Computed values

Ge3Sn2Se4Te (space group R3m); PET-OMAD-S (machine-learned potential); shear modulus (Hill average): 18.65 GPa; Young's modulus (Hill average): 48.65 GPa; elastic constant C11: 87.41 GPa; elastic constant C12: 24.46 GPa; elastic constant C13: 31.76 GPa; elastic constant C33: 42.55 GPa
rhombohedral CoF₆Rb (space group R-3m); LDA; magnetic moment: 0.25 μB/atom
NbAl3 (space group Pm-3m); LDA; volume: 15.2 Å³/atom
cubic BeO (beryllium monoxide) (space group F-43m); MS-B86bl; volume: 7.0 Å³/atom [measured: BeO (P63mc): volume = 6.90 Å³/atom (diffraction)]
tetragonal Cu₃In (space group I4/mmm); r2SCAN; lowest optical phonon at the zone centre (negative if imaginary): 104.9 cm⁻¹; resistivity from phonons at 300 K (in the basal plane): 4.213 μΩ cm; resistivity from phonons at 300 K (along c): 4.823 μΩ cm; electron-phonon coupling constant λ: 0.305; electrons' mean free path at 300 K: 18.24 nm
SrZn2P2 (space group I4/mmm); PET-OMat-S (machine-learned potential); formation energy: -0.63 eV/atom
orthorhombic AlTa₂Zn (space group Amm2), +3% biaxial strain in (001), no Poisson relaxation; PET-MAD-S 1.6 (machine-learned potential); energy relative to the unstrained cell: 32.97 meV/atom; mean in-plane stress, positive in tension: 10.26 GPa
hexagonal Ag₂CoSn (space group P6₃/mmc); PBEsol+DMFT; largest lasting moment of a d shell in the paramagnet: 0.553 μB; largest instantaneous moment of a d shell: 1.448 μB; mass enhancement of the quasiparticles: 1.778
YScIn2N4 (space group P2/m); mBEEF; formation energy: -0.88 eV/atom
hexagonal AgInN₂Ti₄ (space group P-6m2); LDA (remark: doubtful: it includes the strain energy of another functional's geometry); formation energy: -1.39 eV/atom
Na6OS2 (space group P-3m1); PBEsol; bulk modulus: 34 GPa
tetragonal Al₄MoPt₂Rh (space group P4mm); HSE06; volume: 14.1 Å³/atom
tetragonal Au₂HgSiTe₄ (space group I-42m); r2SCAN; lowest optical phonon at the zone centre (negative if imaginary): 11.15 cm⁻¹
rhombohedral CaGaIrMg (space group R3m); PBEsol; elastic constant C13: 24.14 GPa; elastic constant C33: 71.43 GPa; elastic constant C44: 14.59 GPa; Drude plasma energy (mean over directions): 4.391 eV; Drude plasma energy (in the basal plane): 5.057 eV; Drude plasma energy (along c): 2.583 eV
tetragonal AsB₂N (space group P-4m2); GFN1-xTB (tight binding); volume: 9.6 Å³/atom
orthorhombic CoMgZr (space group Cmcm); EAM (force field) (remark: doubtful: it relaxed to a cell whose proportions differ from the given one's by over 8%); shear modulus (Hill average): 37.39 GPa; Young's modulus (Hill average): 99.77 GPa; Poisson's ratio (Hill average): 0.334; longitudinal speed of sound in a polycrystal: 5.276 km/s; transverse speed of sound in a polycrystal: 2.633 km/s; elastic Debye temperature: 336.2 K
rhombohedral HfMg₂O₆Ti (space group R3); PBEsol; transverse speed of sound in a polycrystal: 3.942 km/s; elastic Debye temperature: 592.9 K
gamma′-trinickel aluminide, (110) plane strained biaxially by +1.2%; r2SCAN+rVV10; density of states within about 0.2 eV of the Fermi level: 0.592 states/eV per atom; mean Fermi velocity: 3.059 10⁵ m/s; spin polarisation near the Fermi level: -63.64 %; largest spin moment on one atom: 0.333 μB [measured: unstrained Ni3Al (cubic Cu3Au type (L1_2), Pm-3m): ordered moment = 0.075 μB (for Ni, magnetisation)]
BaSr2Ca3As6 (space group R32); PBEsol; volume: 28.8 Å³/atom
monoclinic AlGa₄NP₃Sb (space group Cm); r2SCAN; density: 4.541 g/cm³; mean distance to the nearest neighbour: 2.221 Å; lattice constant a: 19.86 Å; lattice constant b: 3.814 Å; lattice constant c: 5.357 Å; β of the conventional cell: 105.5 °
monoclinic BaC₂N₂Se₂ (space group C2/c); PBEsol; computed smallest direct gap: 3.416 eV
hexagonal Ba₂O₉SrZr₃ (space group P6₃/mmc); HSE06; formation energy: -3.33 eV/atom
orthorhombic Ga₂InSb₃ (space group Imm2); PET-OMat-S (machine-learned potential); formation energy: -0.12 eV/atom
rhombohedral MoNbP₃Ti (space group R3); r2SCAN; volume: 15.2 Å³/atom
monoclinic AlGaSb₂ (space group P2₁/m); PET-MAD-S 1.6+D3(BJ) (machine-learned potential); shear modulus (Hill average): 27.49 GPa; Young's modulus (Hill average): 70.57 GPa; Poisson's ratio (Hill average): 0.284; Vickers hardness (empirical estimate): 4.150 GPa; longitudinal speed of sound in a polycrystal: 4.319 km/s; transverse speed of sound in a polycrystal: 2.373 km/s [measured: Al0.5Ga0.5Sb (alloy, F-43m): Knoop hardness = 335 kgf/mm² (polycrystal)]
cubic Ca₂O₆SnTi (space group Fm-3m); mBEEF; volume: 12.3 Å³/atom
Sr2SnO4 (space group Cmce), -1% biaxial strain in the (100) plane; rigid-ion Morse (force field) (remark: doubtful); volume: 14.8 Å³/atom
orthorhombic AlCu₂Mg₂ (space group Immm); vdW-DF-C09 (remark: doubtful: it includes the strain energy of another functional's geometry); formation energy: -0.13 eV/atom
cubic AgLi₂Sn (space group Fm-3m); r2SCAN; formation energy: -0.29 eV/atom
antifluorite dilithium oxide, uniaxially strained by +0.5% along [001]; PBEsol; lowest optical phonon at the zone centre (negative if imaginary): 447.8 cm⁻¹; mean lattice thermal conductivity at 300 K: 20.15 W/(m K); lattice thermal conductivity across the c axis at 300 K: 20.11 W/(m K); lattice thermal conductivity along the c axis at 300 K: 20.22 W/(m K); mean lattice thermal conductivity at 300 K with a single isotope of each element: 20.80 W/(m K)
rhombohedral AsCsLi₂ (space group R-3m); PBEsol; formation energy: -0.59 eV/atom
trigonal Ga₃InP₃Sb (space group P3m1); sX-LDA; volume: 23.2 Å³/atom